DFT results

Crystal & Space group & System & expt. & Functional & Remark & Result \\
\hline
ordered Zn₀.₈₇₅Hg₀.₁₂₅S & P3m1 & - & - & GLLB-SC & - & hole effective mass (harmonic mean over directions) 0.459 m_e \\
AsGa₃PSb & Imm2 & - & - & DFT (PBEsol) & - & bulk modulus 67 GPa \\
La₂SSe₂ & P6̄m2 & - & - & rSCAN & - & calculated E_g 1.5 eV \\
Al5P2As3 & Imm2 & - & - & PET-MAD-S 1.6 (machine-learned potential) & - & minimum optical phonon frequency ω_min at the Γ point (imaginary modes negative) 81.16 cm^-1 \\
ScLuAl₂O₆ (scandium lutetium aluminum oxide) & P2₁/c & at 3 GPa & - & DFT (PBEsol) & - & V/N 11 Å³/atom \\
AlTaO₄ (aluminum tantalum oxide) & Cmmm & +1% biaxial strain in the (100) plane & - & DFT (PBEsol) & - & calculated E_g 1.9 eV \\
hexagonal GeSb2Te4 & R-3m & +3.6% shear strain between [11-20] and [1-100] & - & DFT (PBE) & - & calculated E_g 0.0 eV \\
rock-salt NbC & Fm-3m & - & - & MS2 & - & electronic density of states near the Fermi level (within about 0.2 eV) 0.356 states/eV per atom; average band velocity magnitude at E_F 8.312 10⁵ m/s \\
BInSb₂ & P3m1 & at 3 GPa & - & DFT (PBEsol) & - & V/N 24 Å³/atom \\
w-BN & P6₃mc & -2% uniaxial strain along [11-20] & unstrained BN (cubic, F-43m): electronic permittivity = 4.5 (300 K) & DFT (PBEsol) & - & minimum optical phonon frequency ω_min at the Γ point (imaginary modes negative) 467.9 cm^-1; relative permittivity ε_r (electronic contribution, averaged over directions) 4.638 \\
CSi & R3m & at 9 GPa & - & DFT (PBEsol) & - & electronic density of states near the Fermi level (within about 0.2 eV) 0.151 states/eV per atom \\
Ti-Co-Al compound Ti₂CoAl & P4/mmm & - & - & EAM (force field) & doubtful: it relaxed to a cell whose proportions differ from the given one's by over 8% & G_H 41.89 GPa; Hill Young's modulus E_H 112.7 GPa; c11 158.5 GPa; c12 104.5 GPa; c13 108.0 GPa; c33 138.5 GPa \\
La₂CH₂ & I4̄m2 & - & - & LAK & - & V/N 27 Å³/atom \\
Bi2S3 & R-3m & - & - & rev-vdW-DF2 & - & minimum optical phonon frequency ω_min at the Γ point (imaginary modes negative) 41.83 cm^-1 \\
ordered Sc₀.₇₅Ga₀.₂₅N & R3̄m & - & - & optB88-vdW & doubtful: it includes the strain energy of another functional's geometry & enthalpy of formation -1.7 eV/atom \\
Hf₂Zr₂N₃ (hafnium zirconium nitride) & R3m & -2.25% biaxial strain in the (10-10) plane, other dimensions held & - & DFT (PBE) & - & electronic density of states near the Fermi level (within about 0.2 eV) 0.567 states/eV per atom; strain energy E_s 21.14 meV atom⁻¹; average in-plane normal stress (+ tensile, − compressive) -11.93 GPa \\
ordered InP₀.₅As₀.₅ & P4̄m2 & - & - & revPBE+D3(BJ) & - & minimum optical phonon frequency ω_min at the Γ point (imaginary modes negative) 50.42 cm^-1 \\
Al₂NP & P3̄m1 & - & - & rVV10 & without LO-TO splitting & highest phonon wavenumber at q = 0 (without LO–TO splitting) 798 cm^-1 \\
TaNb₂P₃ (tantalum niobium phosphide) & P3̄m1 & - & - & DFT-LDA & doubtful: it includes the strain energy of another functional's geometry & enthalpy of formation -0.6 eV/atom \\
CdCl₆Ge₂ & P3̄m1 & - & - & rVV10 & - & calculated E_g 2.5 eV \\
brookite TiO2 & Pbca & - & volume = 10.72 Å³/atom (diffraction) & DFT (PBEsol) & - & V/N 11 Å³/atom \\
CuAu-type In₀.₅Ga₀.₅P & - & +1.5% biaxial strain in the (001) plane & - & DFT (PBE) & - & lattice parameter a 4.101 Å; lattice parameter c 5.684 Å; crystal density 4.281 g cm⁻³; mean nearest-neighbour (NN) spacing 2.463 Å; shortest center-to-vertex distance in the Ga coordination polyhedron 2.430 Å; first-shell Ga bond distance (max.) 2.430 Å \\
BiGa₂In₂P₃ & Cm & - & - & DFT (PBE) & - & V/N 27 Å³/atom \\
MnBr₂ (manganese bromide) & - & isolated sheet & - & DFT (PBEsol) & not the ground state & ionization potential (IP) 5.8 eV \\
C₇Ge & P4̄3m & +1% biaxial strain in the (001) plane & - & PET-MAD-S 1.6+D3(BJ) (machine-learned potential) & - & strain energy E_s 3.519 meV atom⁻¹; average in-plane normal stress (+ tensile, − compressive) 7.851 GPa \\
Sr2Pb2O3S & Fmm2 & -0.8% biaxial strain in the (001) plane & - & HSE06@PBE & - & calculated E_g 1.4 eV \\
Sc₃GaAl₂N₆ (scandium gallium aluminum nitride) & Cm & - & - & PET-OMAD-S (machine-learned potential) & - & V/N 12 Å³/atom \\
ScInGa₂O₆ (scandium indium gallium oxide) & R3 & +1.5% biaxial strain in the (0001) plane & - & DFT (PBEsol) & - & strain along the (0001) plane normal -1.293 % \\
CMoNZr & R3m & - & - & PET-MAD-S 1.6 (machine-learned potential) & - & G_H 120.5 GPa; Hill Young's modulus E_H 313.7 GPa; c11 420.3 GPa; c12 196.0 GPa; c13 182.2 GPa; c33 415.8 GPa \\
Au-Cu compound AuCu₂ & I4/mmm & - & - & DFT (r2SCAN) & - & electronic density of states near the Fermi level (within about 0.2 eV) 0.284 states/eV per atom; average band velocity magnitude at E_F 10.86 10⁵ m/s \\
CNNb₄S₂ & P3̄m1 & +2.4% shear strain between [1-100] and [0001] & - & PET-OMAD-S (machine-learned potential) & - & strain energy E_s 3.017 meV atom⁻¹; shear stress component 2.949 GPa \\
ordered Ba₀.₅Sr₀.₅HfO₃ & Fm3̄m & - & - & DFT (PBEsol) & doubtful: it includes the strain energy of another functional's geometry & energy relative to the P4/mmm ordering with 33% unlike pairs 3.690 meV atom⁻¹ \\